PBEsol gives rhombohedral RhCo (space group R-3m) (-3% (11-20) biaxial strain, out-of-plane dimension fixed) a D(E) averaged from about 0.2 eV below to about 0.2 eV above E_F of 1.244 states/eV per atom, an average Fermi velocity of 3.632 10⁵ m/s, a spin polarization near E_F of -12.02 %, a largest single-site spin moment (m_max) of 1.548 Bohr magnetons, a strain energy of 46.82 meV/atom and a ⟨σ_∥⟩ (tension positive) of -21.86 GPa.
WC predicts that B2 NiAl (space group Pm-3m) (at 4 GPa) has a D(E) averaged from about 0.2 eV below to about 0.2 eV above E_F of 0.400 states/eV per atom and an average Fermi velocity of 7.529 10⁵ m/s.
PBE predicts that In2PSb (space group R3m) (+2% biaxial strain in the (0001) plane) (remark: doubtful) has a D(E) averaged from about 0.2 eV below to about 0.2 eV above E_F of 0.063 states/eV per atom.
WC gives tetragonal BaSn2PAs (space group P4mm) (P = 6 GPa) (remark: doubtful) a D(E) averaged from about 0.2 eV below to about 0.2 eV above E_F of 0.395 states/eV per atom.
PBE predicts that monoclinic RbFePBr (space group Cc) (ε_[001] = +2%, uniaxial) (remark: doubtful) has a D(E) averaged from about 0.2 eV below to about 0.2 eV above E_F of 0.702 states/eV per atom, a strain energy of 2.411 meV/atom and an axial stress under uniaxial loading (tensile positive) of 1.313 GPa.
PBEsol predicts that rhombohedral Ge9C (space group R3m) has a D(E) averaged from about 0.2 eV below to about 0.2 eV above E_F of 0.080 states/eV per atom.
r2SCAN gives hexagonal WMoCo6 (space group P-6m2) ((11-20)-plane biaxial strain: +1.6%) a D(E) averaged from about 0.2 eV below to about 0.2 eV above E_F of 0.631 states/eV per atom, a spin polarization near E_F of -2.04 % and a largest single-site spin moment (m_max) of 1.072 Bohr magnetons.
PBE gives B2 SnSb a D(E) averaged from about 0.2 eV below to about 0.2 eV above E_F of 0.598 states/eV per atom and an average Fermi velocity of 12.62 10⁵ m/s.
RPBE predicts that tetragonal Ba2TiTaO6 (space group P4/mmm) ((001)-plane biaxial strain: +1%) has a D(E) averaged from about 0.2 eV below to about 0.2 eV above E_F of 0.245 states/eV per atom.
rSCAN predicts that monoclinic Si2CGe (space group Cm) ((010)-plane biaxial strain: +1%) (remark: doubtful: the k-mesh, or the interpolation on it, may be too coarse) has a D(E) averaged from about 0.2 eV below to about 0.2 eV above E_F of 0.116 states/eV per atom.
r²SCAN+D3(BJ) gives hexagonal ZnSiN2 (space group P-6m2) a D(E) averaged from about 0.2 eV below to about 0.2 eV above E_F of 0.258 states/eV per atom and an average Fermi velocity of 5.332 10⁵ m/s.
r2SCAN gives hexagonal MnCoGe (space group P63/mmc) a D(E) averaged from about 0.2 eV below to about 0.2 eV above E_F of 0.553 states/eV per atom, a spin polarization near E_F of -9.85 % and a largest single-site spin moment (m_max) of 3.405 Bohr magnetons. Measurements on MnCoGe (P63/mmc) find an ordered moment of 2.4 μB (hexagonal Ni2In-type, for Mn, NMR).